Calculated properties

L10 PtCo by MEAM (force field) => volume per atom 13.5 Å^3/atom [experimental value: volume 13.34 Å³/atom (diffraction)]
PbMg$_2$SrTe$_4$ in P2/m, no. 10 by PBEsol => compression modulus 45 GPa
SbB$_3$N$_2$P$_2$ in P3m1, no. 156 by MACE-MPA-0 (machine-learned potential) (remark: doubtful: it relaxed to a cell whose proportions differ from the given one's by over 8%) => lowest q = 0 optical phonon frequency ν$_{opt}$ (minus sign if imaginary) 51.98 cm-1
GaPtLaSi in Cmcm, no. 63 by mBEEF => volume per atom 20.1 Å^3/atom